DFT results

Compound & Space group & Case & Functional & Remark & Cell volume per atom [Å³/atom] & observed \\
\hline
WC-type zirconium monotelluride & - & +1.6% biaxial strain parallel to (10-10) & mBEEF & - & 24.0 & unstrained ZrTe (P-6m2): volume 23.68 Å³/atom (diffraction) \\
ordered HfS₁.₅Te₀.₅ & Pm & - & BEEF-vdW & - & 26.7 & - \\
RuCoNiAl₃ & P4mm & - & LDA & - & 11.9 & - \\
Ga2Al2As3Sb & C2 & - & PET-OMAD-S+D3(BJ) (machine-learned potential) & - & 23.5 & - \\
lithium tetraselenophosphate & P-43m & - & LAK & - & 31.0 & - \\
BaMgOPo & P6₃mc & +1% biaxial strain parallel to (0001) & PBEsol & - & 28.0 & - \\
Zn₅Cu₄ & I4/mmm & 8 GPa & SevenNet-l3i5 (machine-learned potential) & doubtful: it relaxed to a cell whose proportions differ from the given one's by over 8% & 12.4 & - \\
Cd₂MgSeTe₂ & Cm & - & PET-MAD-S 1.6 (machine-learned potential) & - & 32.4 & - \\
HfPt₆Ga & P4/mmm & - & r²SCAN & - & 15.5 & - \\
hexagonal sodium phosphide & - & - & PBEsol & - & 23.1 & volume 23.32 Å³/atom (165 K, diffraction) \\
PdAuAgCu & P4mm & - & PET-OMAD-S (machine-learned potential) & - & 14.8 & - \\
TiAg & P-6m2 & 1 + 1 superlattice & PET-OMat-S (machine-learned potential) & - & 17.2 & TiAg (P4/mmm): volume 17.17 Å³/atom (diffraction) \\
Zn5SeTe4 & I-4 & - & PET-OMAD-S (machine-learned potential) & - & 26.8 & - \\
ZrPtS₂Se₂ & C2/m & - & LDA & - & 20.9 & - \\
ScTaO4 & C2/c & -2.4% biaxial strain in the (001) plane & PET-OMat-S+D3(BJ) (machine-learned potential) & - & 10.8 & - \\
Co2GaGe & Fm-3m & +4.5% biaxial strain in the (001) plane & HSEsol & - & 12.1 & - \\
B₇N₆P & R3m & - & PET-OMat-S (machine-learned potential) & - & 6.6 & - \\
Ge₅SSe₃Te & R3m & +1% biaxial strain parallel to (0001) & HSE06 & - & 23.8 & - \\
tantalum disulfide & R-3m & - & HSE06+D3(BJ) & - & 18.4 & TaS2 (Fmm2): volume 35.06 Å³/atom (diffraction) \\
TaAu₂Cu & P4/mmm & - & AM05 & - & 15.5 & - \\
ordered SiTe₁.₅S₀.₅ & C2 & - & r²SCAN & - & 31.7 & - \\
SnGe₅P₆ & Cm & 1.5 GPa & r2SCAN+D3(BJ) & - & 21.6 & - \\
Ca₂AuO₂Br & R-3m & - & vdW-DF3-opt2 & - & 19.6 & - \\
Co2B & I4/mcm & +0.8% biaxial strain in the (001) plane & MACE-MPA-0 (machine-learned potential) & - & 8.7 & unstrained Co2B (I4/mcm): volume 8.85 Å³/atom (diffraction) \\
argyrodite Li₆PO₅Cl & - & - & PBEsol & - & 10.7 & - \\
In2PbBr2I2 & C2/m & +0.8% biaxial strain in the (100) plane & r²SCAN & - & 39.3 & - \\
antiperovskite Sr₃SnO & Pm-3m & - & r²SCAN & - & 27.3 & - \\
Ba3CaTa2O9 & P-3m1 & - & PBEsol & - & 14.5 & - \\
NaInS₂ & R-3m & - & PBEsol & - & 20.7 & volume 20.76 Å³/atom (diffraction) \\
MgAgAl₄ & C2/m & - & r²SCAN & - & 17.1 & - \\
Ba2IrZnO6 & Fm-3m & +1% biaxial strain in the (001) plane & r²SCAN & not the ground state & 13.4 & - \\
zinc germanium nitride & I-42d & +1% biaxial strain parallel to (001) & LDA & - & 11.2 & unstrained ZnGeN2 (Pna21): volume 11.40 Å³/atom (diffraction) \\